Q: What does MACE-MPA-0 (machine-learned potential) give for Ti3MoAl2 (P-3m1)?
A: The formation energy is -0.36 eV per atom.

Task: estimate the r2SCAN result for a 2D sheet of HfZr2NbS8 (C2/m) (1 layer) (remark: doubtful: it includes the strain energy of another functional's geometry).
Answer: formation energy -1.60 eV per atom

Q: What does PET-OMat-S (machine-learned potential) give for ordered AlP0.5Sb0.5 (I-42d)?
A: The formation energy is -0.36 eV per atom.

Task: estimate the rVV10 result for a 2D sheet of Ge4SSe2Te (Pm) (1 layer).
Answer: formation energy -0.11 eV per atom

Task: estimate the rVV10 result for MoWRe2S4Te4 (Cm).
Answer: formation energy -0.32 eV per atom

Q: What does PBEsol give for LiNbO3-type ZnSnO3 (R3c)?
A: The formation energy is -1.63 eV per atom.

Q: What does TM give for GaIn5P3Sb3 (Pmm2)?
A: The formation energy is -0.08 eV per atom.

Q: What does PBEsol+D3 give for cesium nonachlorodibismuthate (P321) (remark: doubtful: it includes the strain energy of another functional's geometry)?
A: The formation energy is -1.68 eV per atom.

Q: What does r²SCAN+rVV10 give for TiV5Pt2 (P-4m2)?
A: The formation energy is -0.53 eV per atom.

Task: estimate the PET-OMat-S (machine-learned potential) result for Sc2SbTe (P63/mmc).
Answer: formation energy -1.08 eV per atom

Task: estimate the r2SCAN result for RuRh2Pt (I-4m2).
Answer: formation energy 0.01 eV per atom

Task: estimate the PBEsol result for Ga6As5Sb (Cm).
Answer: formation energy -0.15 eV per atom

Q: What does MACE-MPA-0 (machine-learned potential) give for L21 VNi2Al?
A: The formation energy is -0.37 eV per atom.

Q: What does AM05 give for Ag2AlGaS2Te2 (C2)?
A: The formation energy is -0.38 eV per atom.

Q: What does r²SCAN+D3(BJ) give for Mg2V2O7 (C2/m)?
A: The formation energy is -2.77 eV per atom.
Measurements on Mg2V2O7 (triclinic, P-1) find a formation enthalpy of -2.672 eV/atom (298 K).

Task: estimate the r2SCAN result for Hf2RhAu3 (P4mm).
Answer: formation energy -0.71 eV per atom

Task: estimate the PBEsol result for Pd3Ag2Hg2 (C2/c).
Answer: formation energy -0.14 eV per atom

Q: What does r2SCAN give for Ca3Ag6Sn4Si2 (C2/m)?
A: The formation energy is -0.28 eV per atom.

Task: estimate the PBEsol result for Ba4Sr2Ca3 (C2/m).
Answer: formation energy 0.02 eV per atom

Task: estimate the WC result for Li3WO3F3 (R3) (remark: doubtful: it includes the strain energy of another functional's geometry).
Answer: formation energy -2.63 eV per atom

Task: estimate the HSE06 result for Ir3CoSi2 (Pmc21) (remark: doubtful: it includes the strain energy of another functional's geometry).
Answer: formation energy -0.60 eV per atom

Q: What does LDA give for BiSb3Te6 (Pm)?
A: The formation energy is -0.13 eV per atom.

Task: estimate the r²SCAN+D3(BJ) result for arsenic selenide (C2/m).
Answer: formation energy -0.10 eV per atom
Experimentally, As2Se3 (P21/c) has a formation enthalpy of -85.9 kJ/mol (at 298 K, by fluorine combustion calorimetry).

Task: estimate the LDA result for ordered MoSe1.5Te0.5 (Imm2) (remark: doubtful: it includes the strain energy of another functional's geometry).
Answer: formation energy -0.55 eV per atom